Volume: theory against experiment

zeolite Li-ABW (LiAlSiO4·H2O). In the lab it is 10.55 Å³/atom (diffraction). Calculations give 10.54 Å³/atom with r2SCAN meta-GGA, 10.39 Å³/atom with r2SCAN+rVV10 and 10.62 Å³/atom with the RPA on the volume (on r2SCAN's orbitals).

ErBiGeO5 (Pbca). Measurements give 13.86 Å³/atom (diffraction). Calculations give 13.85 Å³/atom with r2SCAN meta-GGA.

alpha-P4S4 (C2/c). In the lab it is 23.57 Å³/atom (diffraction). Calculations give 23.18 Å³/atom with r2SCAN+rVV10 and 23.41 Å³/atom with r2SCAN+D4.

C6H4F2O (P212121). Measurements give 10.53 Å³/atom (200 K, diffraction) and 10.61 Å³/atom (298 K, diffraction). Calculations give 9.67 Å³/atom with r2SCAN+rVV10.

C16H26O2S2 (P-1). Experiment gives 9.39 Å³/atom (293 K, diffraction). Calculations give 8.6 Å³/atom with r2SCAN+rVV10.

C15 HfZn2 (Fd-3m). Experiment gives 16.34 Å³/atom (diffraction). Calculations give 14.91 Å³/atom with DFT-LDA, 16.64 Å³/atom with HSE06 hybrid DFT and 15.76 Å³/atom with DFT (PBEsol).

KH4C2PO6 (P21). Measurements give 10.99 Å³/atom (diffraction). Calculations give 10.94 Å³/atom with r2SCAN meta-GGA.

C2H18CdN2O12S2 (P-1). In the lab it is 9.09 Å³/atom (293 K, diffraction). Calculations give 8.695 Å³/atom with PET-OMAD-S+D3(BJ) (machine-learned potential), 9.026 Å³/atom with PET-OMat-S+D3(BJ) (machine-learned potential) and 8.81 Å³/atom with r2SCAN+D3(BJ).

RbLaW2O8 (C2/m). Experiment gives 14.68 Å³/atom (diffraction). Calculations give 14.71 Å³/atom with r2SCAN meta-GGA, 14.5 Å³/atom with r2SCAN+rVV10 and 14.73 Å³/atom with HSE06 hybrid DFT.

MnUO4 (Imma). Experiment gives 13.06 Å³/atom (diffraction). Calculations give 13.02 Å³/atom with DFT (PBE), 12.78 Å³/atom with r2SCAN+U+rVV10 and 12.52 Å³/atom with r2SCAN+rVV10.

Y2HfS5 (Pnma). Measurements give 19.96 Å³/atom (diffraction). Calculations give 20.26 Å³/atom with r2SCAN meta-GGA and 20.02 Å³/atom with r2SCAN+rVV10.

C6H16N2O10Te2V2 (P-1). Experiment gives 10.21 Å³/atom (100 K, diffraction). Calculations give 9.83 Å³/atom with r2SCAN+rVV10.